Calculated properties

ordered Hg0.5Zn0.5Se (space group I-42d, tetragonal), 4.5 GPa | HSE06 | calculated VBM–CBM gap: 1.13 eV
Sc2SSe2 (space group Immm) | r2SCAN0 | calculated VBM–CBM gap: 2.17 eV
MoPt4 (space group I4/m) | r2SCAN+SOC | calculated VBM–CBM gap: 0.00 eV
Ga3NP2 (space group I-4m2), -1% uniaxial strain along [001] | revPBE0 | calculated VBM–CBM gap: 1.88 eV
BaNi2Cd (space group R-3m), on the lattice of BaRh2Cd | r2SCAN | calculated VBM–CBM gap: 0.00 eV
SnC (space group P42/mnm), -0.5% uniaxial strain along [001] | r2SCANh | calculated VBM–CBM gap: 1.83 eV
CsMgSbCl6 (space group P312, trigonal) | HSE06 | calculated VBM–CBM gap: 4.32 eV
γ′-GaSe | PBEsol+D3 | calculated VBM–CBM gap: 0.64 eV [lab value: GaSe (P-6m2): band gap = 2.03 eV (300 K, quoted from Bube 1960)]
Cd3Hg2SeTe4 (space group R3m), -1.6% biaxial strain in the (10-10) plane | HSE06 | calculated VBM–CBM gap: 0.61 eV
RbKCdTe2 (space group I-4m2, tetragonal) | WC | calculated VBM–CBM gap: 0.48 eV
hexagonal CdSe | r2SCAN0 | calculated VBM–CBM gap: 2.62 eV [lab value: band gap = 1.75 eV (hexagonal, 293 K)]
YLi4Ag (space group F-43m, cubic) | optB86b-vdW | calculated VBM–CBM gap: 0.00 eV
Mg2HfTiN4 (space group P2/m, monoclinic) | B3PW91 | calculated VBM–CBM gap: 1.97 eV
TiRu2Pt2Al3 (space group P4mm, tetragonal) | r2SCAN-L | calculated VBM–CBM gap: 0.00 eV
CaWF6 (space group Fm-3m, cubic) | r2SCAN | calculated VBM–CBM gap: 0.00 eV
BaAgBi (space group P63/mmc) | HISS | calculated VBM–CBM gap: 0.17 eV
MgZn3S3Se (space group Amm2, orthorhombic) | HSE06 | calculated VBM–CBM gap: 3.01 eV
CdAg2TiS4 (space group I-4, tetragonal) | r2SCAN+D3(BJ)-ATM | calculated VBM–CBM gap: 1.30 eV
Sr2Li2CoO2S2 (space group I4/mmm, tetragonal), under uniaxial strain of +1.5% in the [001] direction | HSE06 | calculated VBM–CBM gap: 0.00 eV
Rb2PdF2IBr (space group Pm, monoclinic) | RS-DDH | calculated VBM–CBM gap: 3.09 eV
Cs3At2IBr3Cl3 (space group Cm, monoclinic) | r2SCAN | calculated VBM–CBM gap: 2.20 eV
AgInTe2 (space group P-4m2) | GW (G0W0 from r2SCAN) | calculated VBM–CBM gap: 0.49 eV [lab value: AgInTe2 (I-42d): band gap = 0.96 eV]
ScCoSi (space group P4/nmm, tetragonal) | r2SCAN | calculated VBM–CBM gap: 0.00 eV
InGa3P3Sb (space group R3m, rhombohedral), under biaxial strain of -0.5% in the (0001) plane | HSE06 | calculated VBM–CBM gap: 0.40 eV